Calculated properties

Compound  Space group  System  Functional  Remark  Result  observed
Au4Be3Ir2  I4/mmm, No. 139  -  r2SCAN  -  ΔEf -0.34 eV/atom  -
MnRhTe4  P21/c  -  r2SCAN  the magnetic order is undecided  largest atomic magnetic moment 4.11 Bohr magnetons; magnetic polarization J 0.00 T; absolute spin polarisation at the Fermi level 0.00 %; energetic preference for ferromagnetism over the lowest-lying alternative ordering -4 meV per magnetic atom  -
AlO3Tl  Pnma, No. 62  (121) facet  HSE06, as a correction to r²SCAN+rVV10  -  HSE06 ionization potential of the most stable surface 7.37 eV; electron affinity (EA) from the HSE06 hybrid functional 5.27 eV  -
Ca3Hf6N8  P-3m1, No. 164  -  PBEsol  -  magnetic moment per atom 0.00 μB per atom  -
Nb16InPbSi6C8  P-6m2  -  r2SCAN  -  crystal density 7.43 g/cm^3; crystal binding energy relative to isolated atoms 6.67 eV/atom; DOS at EF 0.354 per eV per atom  -
CaFe2O4-type magnesium aluminate  -  -  HSE06  without LO-TO splitting  highest Γ-point phonon frequency 865 1/cm  MgAl2O4 (cubic spinel, Fd-3m): highest zone-centre phonon 782 cm⁻¹ (single crystal, Raman spectroscopy)
Cu3ZnTi24Se48I  Pm  -  r²SCAN+rVV10  -  ΔEf -1.21 eV/atom  -
CuInLa2Se5  Cmc21, No. 36  -  r²SCAN+rVV10  -  magnetic moment per atom 0.00 μB per atom  -
As4Ba2La5S3  I4/mmm, No. 139  compare: mixture  RPBE  -  electronic band gap from the Hammer–Hansen–Nørskov (RPBE) functional 0.00 eV  -
Cr4KP4Sr2  C2/m, No. 12  -  r²SCAN+rVV10  -  crystal density 3.73 g/cm^3; decomposition energy (negative if stable) 36 meV atom⁻¹; crystal binding energy relative to isolated atoms 3.80 eV/atom; DOS at EF 0.41 per eV per atom  -
AgCuCdGeSe4  I-4  (103) surface  r²SCAN+rVV10  -  γ_surf 0.51 J/m^2  -
Al3CoO6  R-3c, No. 167  ion: Cu, by: interstitial, directions: 1  a learned potential (on structures that it relaxed and DFT didn't)  -  ML-potential diffusion barrier for interstitial copper along the most favourable path 2.80 eV  -